{"formula": "monoclinic FeSbO3", "sg": "#13", "xc": "DFT (r2SCAN)", "density [g/cm³]": 4.82, "energy above competing phases [meV/atom]": 52, "cohesive energy [eV/atom]": 4.64}
{"formula": "Hf6FeTe2", "sg": "P-62m", "xc": "DFT (r2SCAN)", "formation energy [eV/atom]": -0.40}
{"formula": "hexagonal Ta2Ni3P", "sg": "#194", "xc": "DFT (r2SCAN)", "net magnetic moment [μB/atom]": 0.45}
{"formula": "orthorhombic Gd3Zn11", "sg": "#71", "xc": "DFT-PBE", "density [g/cm³]": 7.72, "energy above competing phases [meV/atom]": -7, "cohesive energy [eV/atom]": 2.00, "states at Fermi level [per eV per atom]": 0.57}
{"formula": "LiCuMnSe2", "sg": "I-4", "xc": "hybrid DFT (HSE06)", "largest atomic moment [μB]": 4.36, "magnetisation [T]": 0.00, "lead of parallel spins over the best other order [meV per magnetic atom]": -56}
{"formula": "Hf9Re2Al3", "sg": "P63/mmc", "xc": "DFT (r2SCAN)", "volume [Å³/atom]": 19.7}
{"formula": "InZrF7", "sg": "P21", "xc": "DFT-PBE", "density [g/cm³]": 4.35, "energy above competing phases [meV/atom]": 8, "cohesive energy [eV/atom]": 5.00}
{"formula": "cubic U4Co7Si6", "sg": "#229", "xc": "DFT (r2SCAN)", "largest atomic moment [μB]": 1.98, "magnetisation [T]": 0.46, "size of the spin polarisation at Fermi level [%]": 75, "lead of parallel spins over the best other order [meV per magnetic atom]": 26}
{"formula": "monoclinic Ba2Fe4Cr2O11", "sg": "#5", "xc": "r2SCAN+U", "volume [Å³/atom]": 14.1}
{"formula": "rhombohedral Yb2PI", "sg": "#166", "xc": "DFT (r2SCAN)", "density [g/cm³]": 7.58, "energy above competing phases [meV/atom]": -25, "cohesive energy [eV/atom]": 3.77, "states at Fermi level [per eV per atom]": 0.63}
{"formula": "TaWC2", "sg": "R-3m", "xc": "DFT (r2SCAN)", "volume [Å³/atom]": 10.7}
{"formula": "hexagonal CsTaTe3", "sg": "#194", "xc": "DFT-PBE", "computed band gap [eV]": 0.00}
{"formula": "rhombohedral Th4VS5", "sg": "#166", "xc": "DFT (r2SCAN)", "largest atomic moment [μB]": 2.23, "magnetisation [T]": 0.11, "size of the spin polarisation at Fermi level [%]": 24, "lead of parallel spins over the best other order [meV per magnetic atom]": 10}
{"formula": "monoclinic IrTeI", "sg": "#12", "xc": "hybrid DFT (HSE06)", "computed least direct gap [eV]": 1.48}
{"formula": "wurtzite-stannite Cu2CdSiSe4", "xc": "DFT (r2SCAN)", "formation energy [eV/atom]": -0.47}
{"formula": "AgTiF6", "sg": "I4/mmm", "xc": "DFT (r2SCAN)", "density [g/cm³]": 3.30, "cohesive energy [eV/atom]": 4.35}
{"formula": "orthorhombic VMo3Ni2B4", "sg": "#25", "xc": "DFT (r2SCAN)", "shear modulus [GPa]": 202, "Young's modulus [GPa]": 497}
{"formula": "CsLiTe", "sg": "P4/nmm", "xc": "G0W0 from r2SCAN (with r2SCAN's spin-orbit coupling added)", "computed least direct gap by G0W0 with spin-orbit coupling [eV]": 3.73, "computed excess of the least direct gap over the band gap by G0W0 with spin-orbit coupling [eV]": 0.08}
{"formula": "monoclinic SbBrCl8", "sg": "#5", "xc": "r2SCAN+D4", "volume [Å³/atom]": 29.5}
{"formula": "CdI2-type MgBr2", "sg": "P-3m1", "xc": "r2SCAN+rVV10", "volume [Å³/atom]": 26.4}
{"formula": "CuI", "sg": "Pmm2", "xc": "vdW-DF-cx", "volume [Å³/atom]": 26.0, "expt.": "CuI (F-43m): volume = 29.08 Å³/atom (diffraction)"}
{"formula": "rock-salt cobaltous oxide", "sg": "#225", "xc": "r2SCAN+U+rVV10", "formation energy [eV/atom]": -1.22, "expt.": "formation enthalpy = -237.9 kJ/mol"}
{"formula": "hexagonal PaPt2In", "sg": "#194", "xc": "DFT (r2SCAN)", "density [g/cm³]": 14.97, "energy above competing phases [meV/atom]": 27, "cohesive energy [eV/atom]": 5.95, "states at Fermi level [per eV per atom]": 0.73}
{"formula": "hexagonal gallium(II) oxide", "sg": "#194", "xc": "hybrid DFT (HSE06)", "computed least direct gap [eV]": 2.37}